DFT results

indium monoantimonide (InSb) in Pmmn, +1% (100) biaxial strain by DFT (PBE) -> cell length a 4.278 Å, unit-cell edge length b 6.102 Å, c-axis lattice parameter 4.473 Å, density 6.729 g cm⁻³, average nearest-neighbour interatomic distance 3.065 Å, minimum distance from Sb to its nearest neighbors 3.065 Å [measured: unstrained InSb (F-43m): density 5.789 g/cm³ (single crystal, 293 K)]
HfW2TiO8 in Cmm2, -0.75% (001) biaxial strain by DFT (r2SCAN) -> N(E) within ~0.4 eV of E_F 0.426 states/eV per atom
YScInN3 in Imm2 by DFT (PBE) -> formation energy from the elements -1.12 eV per atom
cubic perovskite barium zirconium oxide, uniaxial strain ε = +0.75% along [001] by DFT (r2SCAN) -> calculated E_g 3.68 eV [measured: unstrained BaZrO3 (perovskite, Pm-3m): band gap 5.0 eV (powder, optical spectroscopy)]
ordered Cs0.5K0.5I in P-3m1 by DFT (PBE) -> incompressibility 9 GPa
SnFe2F6 in P42/mnm by PBE+U -> maximum local spin moment 3.780 μ_B
Bi2Sb2SeTe5, two-dimensional crystal by PET-OMAD-S (machine-learned potential) -> formation energy from the elements -0.17 eV per atom
gallium(III) antimonide (GaSb) in P63/mmc by DFT-LDA -> formation energy from the elements 0.04 eV per atom [measured: GaSb (F-43m): formation enthalpy -41.8 kJ/mol (298 K)]
Li4AgF5 in C2/m by DFT (PBEsol) -> volume 9.7 Å³ per atom
Zr2SbN2 in I4/mmm, at 2 GPa by DFT (r2SCAN) -> volume 17.5 Å³ per atom
HfZrTiSiO8 in I-4m2, -1% (110) biaxial strain by DFT (PBE) -> ε_zz (z normal to the (110) plane) 1.178 %
Ba2Pd4PGe3 in P4mm by PW91 (remark: doubtful: the k-mesh, or the interpolation on it, may be too coarse) -> N(E) within ~0.2 eV of E_F 0.485 states/eV per atom
InGa2As3 in Imm2, under uniaxial strain of +4.5% in the [001] direction, other dimensions fixed by DFT (PBE) -> average nearest-neighbour interatomic distance 2.553 Å, minimum distance from In to its nearest neighbors 2.684 Å, distance from indium to the furthest atom in its first coordination sphere 2.714 Å
Sc2InAlN4 in Pmmm, at 5 GPa by DFT (PBE) -> hole eff. mass (directional harmonic avg.) 0.405 m_e
HfWTi2O8 in Cmmm, uniaxial strain ε = -1% along [100] by DFT (r2SCAN) -> magnetic moment per atom 0.17 μB/atom
InAlN2 in P3m1, -1.5% uniaxial strain along [0001] by WC -> calculated E_g 0.76 eV [measured: Al0.5In0.5N (alloy, wurtzite, P63mc): optical gap 2.56 eV (film, sputtered on sapphire, degenerate n-type 10^20-10^21 cm-3, Burstein-Moss shifted)]
GaBN2 in R3m, at 5 GPa by DFT (PBEsol) -> average electron effective mass 0.43 m_e
ordered Sc0.6In0.4N in R-3m, -1.6% (0001) biaxial strain by DFT (PBEsol) -> ε_zz (z normal to the (0001) plane) 0.837 %
elemental thallium (Tl) in Fm-3m by DFT (PBEsol) -> cell length a 4.844 Å, density 11.94 g cm⁻³, average nearest-neighbour interatomic distance 3.425 Å [measured: Tl (hcp, P63/mmc): density 11.85 g/cm³ (298 K)]
HgSiO3 in C2/m by MACE-MPA-0+D3(BJ) (machine-learned potential) -> volume 13.0 Å³ per atom
InAl2As3 in Imm2 by DFT (PBE) -> incompressibility 61 GPa
zirconium(III) nitride (ZrN) in P63/mmc by DFT (PBE) (remark: without LO-TO splitting) -> highest phonon wavenumber at q = 0 (without LO–TO splitting) 634 cm⁻¹
AuAg7InSn in Pm, uniaxial strain ε = +0.8% along [001] by optB88-vdW -> N(E) within ~0.2 eV of E_F 0.309 states/eV per atom
B3SbN2As2 in P3m1 by AM05 (remark: doubtful: it includes the strain energy of another functional's geometry) -> formation energy from the elements 0.25 eV per atom